K4CdCl6 (R-3c): calculated and measured properties

Lattice constant a
- calculated, GGA-PBEsol: 11.98 Å
- calculated, r²SCAN: 12.11 Å
- calculated, HSE: 12.24 Å
- measured: 12.092 Å (diffraction)
- measured: 12.105 Å (K4CdCl6 type)
- measured: 12.06 Å (diffraction)

Lattice constant c
- calculated, HSE: 15.04 Å
- calculated, r²SCAN: 14.93 Å
- calculated, GGA-PBEsol: 14.79 Å
- measured: 14.809 Å (diffraction)
- measured: 14.77 Å (diffraction)
- measured: 14.909 Å (K4CdCl6 type)

Volume
- calculated, HSE: 29.57 Å³/atom
- calculated, MACE-MPA-0 (machine-learned potential): 30.44 Å³/atom
- calculated, r²SCAN: 28.65 Å³/atom
- calculated, GGA-PBEsol: 28.03 Å³/atom
- calculated, r2SCAN+rVV10: 27.83 Å³/atom
- measured: 28.19 Å³/atom (diffraction)
- measured: 28.41 Å³/atom (diffraction)
- measured: 27.64 Å³/atom (diffraction)